Computed values

trigonal Ti2Se (P-3m1) by GGA-PBEsol (remark: doubtful) → D(E) averaged from about 0.2 eV below to about 0.2 eV above EF 0.443 states/eV per atom
zinc-blende ZnS (F-43m) by GW (G₀W₀@LDA) → calculated band gap 3.19 eV; vs experiment: band gap = 3.68 eV (zinc blende, direct, bulk)
Pb5SSe2Te2 (R3m), +2.4% biaxial strain in the (0001) plane by GGA-PBEsol (remark: doubtful: the gap is so narrow that the bands may be inverted) → electron effective mass 0.12 mₑ
hexagonal ordered In0.5Ga0.5N (P-6m2) by LDA → D(E) averaged from about 0.2 eV below to about 0.2 eV above EF 0.033 states/eV per atom
A15 Mo3Pt, [111] axis strained uniaxially by -2.4% by GGA-PBEsol → atomic volume 15.2 Å³/atom; vs experiment: unstrained Mo3Pt (Pm-3n): volume = 15.50 Å³/atom (diffraction)
cubic ordered Cs0.5Li0.5TaO3 (Fm-3m) by MACE-MPA-0+D3(BJ) (machine-learned potential) (remark: without LO-TO splitting) → maximum zone-center phonon frequency (no LO-TO splitting) 860 1/cm
tetragonal Pb2SnTiO6 (P4/mmm) by GGA-PBEsol → atomic volume 12.8 Å³/atom
Pb2RuNbO6 (P4/mmm), on the lattice of Ba2RuNbO6 by PW91 → magnetic moment 0.11 μ_B/atom
SiO2 (C2/c), -2.25% biaxial strain in the (001) plane by GGA-PBEsol → electron effective mass 0.77 mₑ; vs experiment: SiO2 (amorphous): electron mass = 0.5 m_e (film, tunnelling effective mass, thermally grown thin oxide, Fowler-Nordheim tunnelling)
cubic MgPr4Co (F-43m) by GGA-PBE → heat of formation -0.09 eV atom⁻¹
trigonal ordered ZnS0.5Se0.5 (P3m1) by HSE → calculated direct band gap 2.535 eV
monoclinic ordered PdGe0.5Si0.5 (P2_1/m) by GGA-PBEsol → density 8.563 g/cm^3, mean nearest-neighbour (NN) spacing 2.449 Å, lattice constant a 5.624 Å, b 3.505 Å, c-axis length 6.169 Å, ∠(a, c) of the conventional cell 90.02 deg
cubic Pd2Si (Fm-3m), (001) plane strained biaxially by +1.5% by GGA-PBEsol → calculated band gap 0.00 eV; vs experiment: unstrained Pd2Si (P-62m): band gap = 0 eV (a metal, no gap)
trigonal In2Ga3YN6 (P3m1) by GGA-PBEsol → density 6.144 g/cm^3, mean nearest-neighbour (NN) spacing 2.003 Å, lattice constant a 3.394 Å, c-axis length 16.58 Å, average nearest-neighbor distance at the 4-coordinate Y site 2.182 Å
cubic AuAg (Pm-3m) by GGA-PBEsol (remark: doubtful) → mean magnitude of the group velocity on the Fermi surface 11.16 10⁵ m/s
cubic TiPtSi (F-43m) by GGA-PBE → heat of formation -0.95 eV atom⁻¹
rhombohedral NiBi2HfO6 (R3) by GGA-PBEsol → density 9.559 g/cm^3, mean nearest-neighbour (NN) spacing 2.105 Å, lattice constant a 5.670 Å
cubic LiIn (Pm-3m) by GGA-PBEsol → atomic volume 18.8 Å³/atom; vs experiment: LiIn (Fd-3m): volume = 19.53 Å³/atom (diffraction)
orthorhombic ordered Hf0.5Zr0.25Ti0.25O2 (C222), (001) plane strained biaxially by +1% by r²SCAN (remark: doubtful) → orientationally averaged effective hole mass (harmonic average) 3.054 mₑ
rhombohedral W3Mo4 (R3m) by r²SCAN+rVV10 (remark: doubtful: it includes the strain energy of another functional's geometry) → heat of formation 0.44 eV atom⁻¹
cubic Na2Zn3Te4 (P-43m), (111) plane strained biaxially by +1% by LDA → lattice constant a 6.355 Å, density 4.872 g/cm^3, mean nearest-neighbour (NN) spacing 2.729 Å, distance from sodium to the closest atom in its first coordination shell 2.723 Å, largest Na–ligand distance in the first coordination shell 2.812 Å, out-of-plane strain ε⊥ for the (111) orientation -1.620 %
monoclinic Fe2BSb (P2_1) by r²SCAN → D(E) averaged from about 0.2 eV below to about 0.2 eV above EF 0.434 states/eV per atom, spin polarisation in the vicinity of the Fermi level -43.47 %, maximum spin magnetic moment on a single atom 2.635 μB
trigonal Cd2HgS2Se (P3m1), +1.6% (0001) biaxial strain, out-of-plane dimension fixed by PBE+D3(BJ) → energy difference ΔE with respect to the unstrained lattice 5.260 meV atom⁻¹, average of the two in-plane principal stresses (tension taken as positive) 1.896 GPa
trigonal Si6C5Ge (P3m1) by LDA (remark: doubtful: the average over energy may be far from the value at the Fermi level itself, and can even change the other way) → D(E) averaged from about 0.4 eV below to about 0.4 eV above EF 0.148 states/eV per atom